Calculated properties

At the DFT (PBE) level, orthorhombic gadolinium oxyfluoride (space group #62) shows an enthalpy of formation of -3.74 eV/atom. In experiments on GdOF (R-3m), the formation enthalpy is -1201 kJ/mol, or -4.148 eV/atom (powder, 298 K, oxide melt drop solution calorimetry). At the HSE06 hybrid DFT level, antiperovskite Na3HTe shows a calculated lowest direct bandgap of 3.72 eV, a D_calc of 3.11 g/cm^3 and an E_hull (compound itself excluded from the hull) of -3 meV/atom. At the r2SCAN+U level, orthorhombic strontium lead manganese oxide (SrPbMn2O6) (space group #74) shows a maximum local magnetic moment of 2.65 μB, a μ_0M_s of 0.53 T, a spin polarization ratio at the Fermi energy (absolute value) of 70 % and a ferromagnetic stabilization energy relative to the lowest competing magnetic order of 32 meV per magnetic atom. According to HSE06 hybrid DFT, CaI2 (space group I41/amd) has a calculated electronic band gap of 4.52 eV. Experimentally, CaI2 (P-3m1) has a band gap of 6.0 eV. At the r2SCAN+D4 level, orthorhombic AsOBr3 (space group #62) shows an atomic volume of 30.9 Å³ per atom. According to r2SCAN+D4, AgBiOS (space group P4/nmm) has a D_calc of 8.60 g/cm^3 and an E_hull (compound itself excluded from the hull) of 1 meV/atom. At the r2SCAN+rVV10 level, rhombohedral sodium lanthanum actinium sulfide (Na2LaAcS4) (space group #166) shows a magnetic moment per atom of 0.00 μ_B/atom. At the HSE06 hybrid DFT level, tetragonal rubidium silver chloride (Rb2AgCl4) (space group #139) shows a calculated electronic band gap of 0.00 eV.